DFT results

PET-OMat-S (machine-learned potential) gives CoMgB (P4/nmm, No. 129) a lowest optical phonon frequency at Γ (imaginary shown as negative) of 192.7 1/cm.

vdW-DF-cx gives NiO2 (P63mc, No. 186) (-1.5% biaxial strain parallel to (0001)) (remark: doubtful: it relaxed to a cell whose proportions differ from the given one's by over 8%) a lowest optical phonon frequency at Γ (imaginary shown as negative) of 51.47 1/cm.

r2SCAN predicts that BeHF (I212121, No. 24) has a lowest optical phonon frequency at Γ (imaginary shown as negative) of 132.8 1/cm, a one-third of the trace of the high-frequency dielectric tensor of 2.077 and a long-wavelength refractive index n_∞ averaged over polarisation directions of 1.441.

PBEsol predicts that ScCdCuS3 (Cm, No. 8) has a lowest optical phonon frequency at Γ (imaginary shown as negative) of 56.03 1/cm, a one-third of the trace of the high-frequency dielectric tensor of 7.838 and a long-wavelength refractive index n_∞ averaged over polarisation directions of 2.800.

HSE06 gives β-MoB (Cmcm) (+1.6% biaxial strain in the (001) plane, other dimensions held) a lowest optical phonon frequency at Γ (imaginary shown as negative) of 179.2 1/cm.

Experiment gives unstrained SnO2 (P42/mnm) a thermal conductivity of 30.3 W/(m K) (ceramic, 311 K, 98% SnO2, bulk density 6.62 g/cm3) and a thermal conductivity of 98 W/(m K) (along c, 300 K). Experiment gives unstrained SnO2 (rutile, P42/mnm) a thermal conductivity of 55 W/(m K) (in the basal plane). PBEsol predicts that rutile SnO2 (ε_[100] = +2.4%, uniaxial) has a lowest optical phonon frequency at Γ (imaginary shown as negative) of 112.4 1/cm, an isotropic average of the lattice thermal conductivity tensor at 300 K of 35.63 W/m-K, a 300 K lattice thermal conductivity (LTC) transverse to the c axis of 29.64 W/m-K, a c-axis lattice thermal conductivity at 300 K of 47.61 W/m-K and a directionally averaged lattice thermal conductivity at 300 K without isotope scattering of 37.44 W/m-K.

PBEsol predicts that L12 TiIr3 (Pm-3m) (+1% biaxial strain in the (001) plane) has a lowest optical phonon frequency at Γ (imaginary shown as negative) of 129.0 1/cm.

HSE06 predicts that Pd2YZn (P4/mmm, No. 123) has a lowest optical phonon frequency at Γ (imaginary shown as negative) of 100.9 1/cm.

r2SCAN predicts that Ga2Al3S8 (C2/m) has a lowest optical phonon frequency at Γ (imaginary shown as negative) of 100.3 1/cm.

PBEsol gives FeRuZrSc (F-43m, No. 216) (-0.75% biaxial strain parallel to (001)) a lowest optical phonon frequency at Γ (imaginary shown as negative) of 182.2 1/cm.

PBEsol predicts that AuAgCu2 (I4/mmm) has a lowest optical phonon frequency at Γ (imaginary shown as negative) of 98.02 1/cm.

PBEsol gives BiGaO4 (Cmmm, No. 65) (remark: doubtful) a lowest optical phonon frequency at Γ (imaginary shown as negative) of 88.61 1/cm.

PBEsol gives AlBP2 (P-4m2) (-1% biaxial strain in the (001) plane) a lowest optical phonon frequency at Γ (imaginary shown as negative) of 175.7 1/cm, an isotropic average of the lattice thermal conductivity tensor at 300 K of 92.42 W/m-K, a 300 K lattice thermal conductivity (LTC) transverse to the c axis of 98.46 W/m-K, a c-axis lattice thermal conductivity at 300 K of 80.34 W/m-K and a directionally averaged lattice thermal conductivity at 300 K without isotope scattering of 93.73 W/m-K.

MACE-MPA-0 (machine-learned potential) predicts that WTa2C2Si (I4mm, No. 107) has a lowest optical phonon frequency at Γ (imaginary shown as negative) of 66.00 1/cm.

PBEsol predicts that Rb5AgO2Te (P4/mmm) has a lowest optical phonon frequency at Γ (imaginary shown as negative) of 44.35 1/cm.

PBEsol gives Sn2ScLiO6 (R3, No. 146) (+2.4% [0001] uniaxial strain, lateral dimensions fixed) a lowest optical phonon frequency at Γ (imaginary shown as negative) of 150.4 1/cm.

optPBE-vdW gives Ba2Rh (Fm-3m) (on the lattice of Sr2Rh) a lowest optical phonon frequency at Γ (imaginary shown as negative) of 90.53 1/cm.

rVV10 gives Ga2TeS (P63mc, No. 186) (at 4 GPa) a lowest optical phonon frequency at Γ (imaginary shown as negative) of 26.82 1/cm.

PBEsol predicts that ZnNaRbSe2 (I-4m2, No. 119) has a lowest optical phonon frequency at Γ (imaginary shown as negative) of 53.12 1/cm, a one-third of the trace of the high-frequency dielectric tensor of 5.456, an isotropic average of the lattice thermal conductivity tensor at 300 K of 0.608 W/m-K, a 300 K lattice thermal conductivity (LTC) transverse to the c axis of 0.696 W/m-K, a c-axis lattice thermal conductivity at 300 K of 0.434 W/m-K and a directionally averaged lattice thermal conductivity at 300 K without isotope scattering of 0.609 W/m-K.

r²SCAN+rVV10 gives PdSe2 (P21/c, No. 14) (-2% biaxial strain parallel to (001)) a lowest optical phonon frequency at Γ (imaginary shown as negative) of 80.54 1/cm.

HSE06 predicts that InAl2P3 (P6322, No. 182) (ε_biax = -3.6% in the (10-10) plane, all other strains zero) (remark: doubtful) has a lowest optical phonon frequency at Γ (imaginary shown as negative) of 30.12 1/cm.

HSE06 gives hcp Co (P63/mmc) (+2% uniaxial strain along [1-100]) (remark: doubtful: it relaxed to a cell whose proportions differ from the given one's by over 8%) a lowest optical phonon frequency at Γ (imaginary shown as negative) of 60.10 1/cm.

r²SCAN+D3(BJ) gives Hf2GeS4Se2 (Cm, No. 8) a lowest optical phonon frequency at Γ (imaginary shown as negative) of 57.45 1/cm.

PBEsol predicts that BaAsF (Cmcm, No. 63) (-2% biaxial strain parallel to (001)) has a lowest optical phonon frequency at Γ (imaginary shown as negative) of 84.36 1/cm.